Simulation summary

Within GGA-PBEsol, Ni3AlC (#221) is found to have a formation energy of -0.24 eV/atom.
Within GGA-PBEsol, Y3Si6N11 (#100) (under biaxial strain of -2.25% in the (110) plane, other dimensions fixed) is found to have a mean distance to the nearest neighbour of 1.799 Å, a shortest distance from Si to its first shell of neighbours of 1.650 Å and a longest distance from Si to its first shell of neighbours of 1.736 Å.
Within PET-OMAD-S (machine-learned potential), wurtzite AlAs (remark: without LO-TO splitting) is found to have a highest zone-center phonon of 355 cm-1. Measurements on AlAs (zinc blende, F-43m) find a highest zone-centre phonon of 363 cm⁻¹ (Raman).
ordered In0.5Al0.5N (#156) (at 10 gigapascals) was studied in GGA-PBEsol (remark: doubtful), where its static dielectric constant equals 10.1.
Within GGA-PBEsol, Li4MnCo3O8 (R-3m) (-3% biaxial strain in the (0001) plane, other dimensions held) is found to have a magnetic moment of 0.13 μB/atom.
TaC (#186) was studied in PET-OMat-S (machine-learned potential), where its shear modulus (Hill average) equals 55.33 GPa, its Young's modulus (Hill average) equals 153.0 GPa, its elastic constant C11 equals 295.7 GPa, its elastic constant C12 equals 184.3 GPa, its elastic constant C13 equals 181.0 GPa and its elastic constant C33 equals 272.3 GPa. Experiment gives TaC (B1, Fm-3m) a shear modulus of 220 GPa (300 K). Experiment gives TaC (Fm-3m) a Young's modulus of 579 GPa.
CaB6 (Pm-3m) was studied in GGA-PBEsol, where its lowest optical phonon at the zone centre (negative if imaginary) equals 122.4 cm⁻¹.
In3Cu5O4 (C2/m) was studied in SevenNet-0 (machine-learned potential), where its volume equals 16.0 Å³/atom.
Within GGA-PBEsol, ordered Hg0.25Zn0.75S (#156) (remark: without LO-TO splitting) is found to have a highest zone-center phonon of 338 cm-1.
Within GGA-PBEsol, Hf2Ta3V2C7 (R3m) is found to have a formation energy of -0.71 eV/atom.
Within CHGNet 0.3.0+D3(BJ) (machine-learned potential), half-Heusler YNiBi (remark: without LO-TO splitting) is found to have a highest zone-center phonon of 138 cm-1.
Within LDA (VWN), hexagonal GaTe (#194) is found to have a density of states within about 0.2 eV of the Fermi level of 0.022 states/eV per atom.
Within PBE+D3(BJ), ordered PtS1.5Se0.5 (#156) is found to have a density of 8.180 g/cm³, a mean distance to the nearest neighbour of 2.416 Å, a lattice constant a of 3.595 Å, a lattice constant c of 10.25 Å and a mean distance from the Pt site to its 6 nearest neighbours of 2.422 Å.
Within rSCAN, rock-salt BiSe (at 1 gigapascals) is found to have a computed band gap of 0.00 eV.
wurtzite CdS (P63mc) was studied in PBE+D3(BJ), where its volume equals 25.0 Å³/atom. Experiment gives it a volume of 25.12 Å³/atom (diffraction).
Within rev-vdW-DF2, MgGeO2 (#99) (at 1 gigapascals) is found to have a hole mass (harmonic mean over directions) of 1.241 m_e.
ordered Sc0.5Al0.5BN2 (#6) (uniaxial strain ε = -3% along [001]) was studied in GGA-PBEsol, where its volume equals 8.4 Å³/atom.
Within GGA-PBEsol, ordered Cd0.625Zn0.375S0.125Se0.875 (#160) is found to have a lattice constant a of 4.149 Å, a lattice constant c of 82.11 Å, a density of 5.465 g/cm³, a mean distance to the nearest neighbour of 2.520 Å, a shortest distance from Cd to its first shell of neighbours of 2.512 Å and a longest distance from Cd to its first shell of neighbours of 2.636 Å.
Within GGA-PBEsol, Hf2Si2SO7 (#8) is found to have a computed smallest direct gap of 3.682 eV.
KH2PO3S (#8) (biaxial ε∥ = +1%, (010) plane) was studied in GGA-PBEsol, where its electron effective mass equals 0.45 m_e.
HfP2S6 (Fdd2) (-0.5% biaxial strain in the (001) plane) was studied in r²SCAN, where its volume equals 27.2 Å³/atom.
Ge4SSe2Te (Pm) was studied in HSE06@PBE, where its computed band gap equals 0.89 eV.
Within GGA-PBE, Heusler CuNi2Sn is found to have a density of states within about 0.2 eV of the Fermi level of 0.566 states/eV per atom, a mean Fermi velocity of 6.025 10⁵ m/s, an elastic constant C11 of 147.1 GPa, an elastic constant C12 of 149.9 GPa and an elastic constant C44 of 86.53 GPa.
Within r2SCAN+D3(BJ), Ga4TeSe3 (P2/m) (+4.5% biaxial strain in the (001) plane) is found to have a longest distance from Te to its first shell of neighbours of 2.687 Å and a strain normal to the (001) plane of -2.477 %.
Within GGA-PBEsol, In2NSb (#160) (keeping the In2NAs lattice) is found to have a mean distance to the nearest neighbour of 2.279 Å and a mean distance from the Sb site to its 4 nearest neighbours of 2.682 Å.
Within GGA-PBEsol, a two-dimensional structure of HfSnSSe3 is found to have a work function of 5.83 eV.
Within GGA-PBE, ordered Ga0.2Al0.8P (#160) is found to have a computed band gap of 1.64 eV.
Within GFN1-xTB (tight binding), Si7C (P-43m) (+3% uniaxial strain along [001], other dimensions held) is found to have a computed band gap of 0.00 eV.
HfWN2 (#164) was studied in GGA-PBEsol (remark: without LO-TO splitting), where its highest zone-center phonon equals 577 cm-1.
Within DFT-LDA, Co2B (#140) is found to have a magnetic moment of 0.53 μB/atom. In the lab, Co2B (I4/mcm) shows a saturation moment per atom of 0.507 μB (printed per 3d atom).
A two-dimensional structure of PbSn3O4 (uniaxial Δa/a0 = +2.4%, with a the shortest lattice vector) was studied in GGA-PBEsol, where its energy relative to the unstrained cell equals 0.966 meV/atom and its uniaxial stress, positive in tension equals 0.442 N/m.
Within GGA-PBEsol, Cr5FeSe3Te3 (#156) (biaxial ε∥ = -1%, (0001) plane) is found to have a lattice constant a of 3.799 Å, a lattice constant c of 17.49 Å, a density of 7.105 g/cm³, a mean distance to the nearest neighbour of 2.598 Å, a shortest distance from Se to its first shell of neighbours of 2.479 Å and a longest distance from Se to its first shell of neighbours of 2.617 Å.